Calculated properties

We ran LDA on trigonal ZnMnTe2 [No. 149] (remark: not the ground state) and found that its total magnetic moment per atom is 1.06 μB/atom.
We ran GGA-PBEsol on ScZnInO4 [R3m] and found that its lattice constant a is 3.400 Å and its cell parameter along the c axis is 26.43 Å.
We ran HSE06@PBE on an isolated sheet of 1T-SnSSe (1 layer) (remark: doubtful) and found that its ionisation energy is 6.44 eV.
We ran r²SCAN on HfZrNbN3 [Imm2] and found that its lattice constant a is 3.189 Å, its unit cell dimension b is 4.485 Å and its cell parameter along the c axis is 9.637 Å.
When the (100) facet of orthorhombic NbCo2SbS2 [No. 31] (7.2 Å film) is calculated with GGA-PBEsol, the specific surface energy is 0.15 J m⁻².
We ran PET-MAD-S 1.6 (machine-learned potential) on cubic Li2PtGa [No. 216] and found that its atomic volume is 13.6 Å3/atom. In the lab, Li2PtGa (F-43m) shows a volume of 13.97 Å³/atom (diffraction).
We ran optB88-vdW on the (110) facet of tetragonal Ti4AgCu [No. 123] (8.2 Å film) and found that its WF is 4.08 eV.
We ran PET-MAD-S 1.6 (machine-learned potential) on monoclinic Zr2TiNbN4 [No. 12] and found that its bulk modulus B is 228 GPa.